{"compound": "GeBiGa3Te7", "space_group": "P3m1", "system": "biaxially strained by -0.75% in the (0001) plane", "method": "r2SCAN+rVV10", "strain-induced change in total energy [meV per atom]": 0.922, "average of the two in-plane principal stresses (tension taken as positive) [GPa]": -0.719}
{"compound": "KCu2NbSe4", "space_group": "Ama2", "system": "biaxially strained by -2.4% in the (001) plane", "method": "r²SCAN", "remark": "doubtful", "hole eff. mass (directional harmonic avg.) [m_0]": 1.012}
{"compound": "HfZrC2", "space_group": "R-3m", "system": "biaxially strained by -3.6% in the (0001) plane", "method": "GGA-PBEsol", "lattice parameter a [Å]": 3.162, "c [Å]": 16.41, "ρ_calc [g/cc]": 10.30, "⟨dNN⟩ [Å]": 2.275, "shortest Hf nearest-neighbour distance [Å]": 2.269, "d_max from Hf to its first coordination shell [Å]": 2.269}
{"compound": "In3GaTe2Se2", "space_group": "F222", "system": "+1% [001] uniaxial strain", "method": "WC", "V/N [Å3/atom]": 28.6}
{"compound": "rutile tin dioxide", "method": "GGA-PBE", "formation energy [eV atom⁻¹]": -1.61, "lab value": "formation enthalpy = -580.7 kJ/mol, or -2.006 eV/atom (tetragonal, 298 K)"}
{"compound": "Mn2PCl", "space_group": "Cm", "method": "GGA-PBE", "remark": "doubtful: it includes the strain energy of another functional's geometry", "formation energy [eV atom⁻¹]": -0.07}
{"compound": "BiAlO3", "space_group": "R3m", "system": "biaxially strained by +1.5% in the (0001) plane", "method": "revPBE", "average electron effective mass [m_0]": 0.32}
{"compound": "wurtzite SiGe", "space_group": "P63mc", "system": "biaxially strained by +2.4% in the (10-10) plane", "method": "Tersoff (force field)", "remark": "without LO-TO splitting", "highest optical phonon frequency at Γ [cm^-1]": 437, "lab value": "Si0.5Ge0.5 (diamond-type random alloy, Fd-3m): highest zone-centre phonon = 490 cm⁻¹ (film, 300 K, Raman scattering)"}
{"compound": "KAlHf2O6", "space_group": "P4/mmm", "method": "SevenNet-0 (machine-learned potential)", "formation energy [eV atom⁻¹]": -2.50}
{"compound": "In2GaN3", "space_group": "Pm", "system": "-1.2% [010] uniaxial strain", "method": "GFN1-xTB (tight binding)", "strain-induced change in total energy [meV per atom]": 0.689, "uniaxial stress σ (positive in tension) [GPa]": -1.196}
{"compound": "Ti3PtAl4", "space_group": "Pm", "method": "LDA", "remark": "doubtful: it includes the strain energy of another functional's geometry", "formation energy [eV atom⁻¹]": -0.51}
{"compound": "CaMg", "space_group": "R-3m", "system": "atomic ordering with R-3m symmetry", "method": "MS2", "average DOS within approximately ±0.4 eV of the Fermi level [states/eV per atom]": 0.894}
{"compound": "Cs2Pb2Cl3Br3", "space_group": "P4mm", "method": "HSE06@PBE", "calculated smallest direct gap [eV]": 2.678, "lab value": "CsPbBr1.5Cl1.5 (alloy, Pnma): band gap = 2.6 eV (diffuse reflectance)"}
{"compound": "Ge2Sb2SeSTe3", "space_group": "Cm", "system": "pressure: 8 GPa", "method": "PET-MAD-S 1.6 (machine-learned potential)", "V/N [Å3/atom]": 25.0}
{"compound": "ScTaN2", "space_group": "P63/mmc", "method": "revTPSS", "average DOS within approximately ±0.2 eV of the Fermi level [states/eV per atom]": 0.015}
{"compound": "K4PbTe3", "space_group": "I4/mcm", "method": "r²SCAN", "average electron effective mass [m_0]": 0.15}